orthorhombic silver selenide (Ag$_2$Se) (Cmcm), (010) slab, slab thickness = 11.6 Å / GGA-PBE / electron affinity χ 4.24 eV
monoclinic Ga$_4$AlP$_2$As$_3$ (Cm) / PET-OMAD-S (machine-learned potential) / atomic volume 21.7 Å^3/atom
trigonal ordered Mg$_{0.5}$Zn$_{0.5}$O(11$\bar{2}$0) slab (P3m1), slab thickness = 4.9 Å / PET-MAD-S 1.6 (machine-learned potential) / specific surface energy 1.39 J/m2
rhombohedral ordered In$_{0.6}$Al$_{0.4}$P(11$\bar{2}$0) slab (R3m), slab thickness = 4.0 Å / GGA-PBE / ionization potential 5.55 eV
triclinic ordered NbAs$_{0.625}$P$_{0.375}$ (P1) / GGA-PBE / DOS within ~0.4 eV of E$_F$ 0.286 states/eV per atom / mixing enthalpy with respect to I41md NbP and I41md NbAs 13.34 meV atom⁻¹
tetragonal SnPbSeTe(100) slab (P4/nmm), slab thickness = 6.6 Å / GGA-PBE / theoretical lowest direct bandgap 0.623 eV
tetragonal AlScGaN$_3$ (I4mm) / GGA-PBEsol / a-axis length 3.046 Å / lattice constant c 12.61 Å / mass per unit volume 5.215 g/cm^3 / mean nearest-neighbour (NN) spacing 2.031 Å / minimum distance between any two atoms 1.983 Å
demicheleite-(I) (bismuth sulfoiodide), (010) slab, slab thickness = 4.2 Å / HSE06@PBE / theoretical lowest direct bandgap 3.030 eV; vs measured: bulk BiSI (Pnma): smallest direct gap = 1.63 eV (room-temperature photoluminescence peak)
orthorhombic HfNb$_2$CN$_2$(001) slab (Immm), slab thickness = 4.7 Å / GGA-PBEsol / DOS within ~0.2 eV of E$_F$ 0.504 states/eV per atom
rhombohedral graphite (C) (R-3m), P substituting for C, under -0.75% of biaxial strain in the (0001) plane, 1 in 32 / GFN1-xTB (tight binding) (remark: doubtful: it relaxed to a cell whose proportions differ from the given one's by over 8%) / theoretical maximum bandgap in the neighbourhood of the Fermi energy 0.364 eV / theoretical occupied-unoccupied gap 0.000 eV; vs measured: undoped C (diamond, Fd-3m): band gap = 5.47 eV (300 K)
rhombohedral perovskite lanthanum aluminate, neutral aluminum vacancy defect, 40-atom cell, chemical potentials of the pure elements / SevenNet-0 (machine-learned potential) / formation enthalpy 11.29 eV
ZrTi3Cr2N6 (P2/m), C substituting for N (next to 4 Cr and 2 Ti), 16.7% C / LAK / DOS within ~0.4 eV of E$_F$ 0.307 states/eV per atom / DOS spin polarization near E$_F$ -17.85 % / total spin magnetic moment of the cell 4.205 Bohr magnetons / maximum local spin moment 2.475 Bohr magnetons
layered hexagonal aluminum nitride(0001) slab, slab thickness = 12.6 Å / GGA-PBE / electron affinity χ 2.01 eV; vs measured: AlN (P63mc): electron affinity = 1.9 eV
orthorhombic Sc$_2$InN$_3$ (Immm) / GGA-PBE / a-axis length 3.250 Å / length of lattice vector b 4.583 Å / lattice constant c 9.675 Å
monoclinic Cu$_3$In$_2$AlO$_6$ (C2/m) / MACE-MPA-0+D3(BJ) (machine-learned potential) / Voigt–Reuss–Hill shear modulus 44.06 GPa / Hill-averaged Young's modulus 119.4 GPa / polycrystalline Poisson's ratio ν (Hill average) 0.355 / v$_L$ (polycrystal) 5.748 km/s / polycrystalline transverse sound velocity 2.725 km/s / Debye temperature (elastic) 391.5 K
WMoS2Te2, sheet / revPBE (remark: doubtful) / ionization potential 5.63 eV